First-principles data

BaSrZr2O6 [Amm2] by DFT-PBEsol → calculated minimum direct band gap 3.472 eV
tetragonal SrPbTi2O6 [P4/mmm], (001)-plane biaxial strain: -2% by DFT-PBE → calculated minimum direct band gap 2.006 eV
trigonal InYAl4N6 [P3m1] by DFT-PBEsol → calculated minimum direct band gap 1.519 eV
tetragonal ordered Sn0.5Ge0.25Si0.25 [P-4m2], at 3 GPa by r2SCAN+SOC → calculated minimum direct band gap 0.469 eV
ScAlN2 [P3m1] by GW (G0W0 from PBE) → calculated minimum direct band gap 4.316 eV
rhombohedral C3Si2 [R3m] by DFT (LDA) → calculated minimum direct band gap 1.987 eV
trigonal Ga3P2Sb [P3m1] by r2SCAN+D3(BJ) → calculated minimum direct band gap 0.167 eV; vs measured: Ga3P2Sb (alloy, F-43m): band gap 1.65 eV (film)
orthorhombic KNbO3, uniaxially strained by +2% along [100], zero transverse strain by DFT (LDA) → calculated minimum direct band gap 2.862 eV
Zn2SeTe [Pm], -1.5% biaxial strain in the (001) plane by HSE06@PBE → calculated minimum direct band gap 1.894 eV; vs measured: unstrained ZnSe0.5Te0.5 (alloy, F-43m): band gap 2.3 eV
tetragonal KLaTi2O6 [I-42m], (001)-plane biaxial strain: -0.8% by DFT (LDA) → calculated minimum direct band gap 1.821 eV
tetragonal Sc5InN6 [P4/mmm] by GW (G0W0 from PBE) → calculated minimum direct band gap 1.082 eV
6H-SiC [P6_3mc] by DFT-PBEsol → calculated minimum direct band gap 3.015 eV; vs measured: SiC (3C, F-43m): smallest direct gap 5.8 eV (X5v-X1c critical point transition, assigned with band calculation, reflectivity)
zinc-blende BP [F-43m] by DFT (LDA) → calculated minimum direct band gap 3.403 eV; vs measured: BP (F-43m): smallest direct gap 4.25 eV (film, photo- and electroreflectance)
GaAs, (001)-plane biaxial strain: -3% by GW (G0W0 from PBEsol) → calculated minimum direct band gap 0.993 eV; vs measured: unstrained GaAs (zincblende, F-43m): band gap 1.43 eV
cubic Y2CdSe4 [Fd-3m], at 1.5 GPa by DFT-PBEsol → calculated minimum direct band gap 0.467 eV
HfSSe, 2D sheet by PW91 → calculated minimum direct band gap 1.611 eV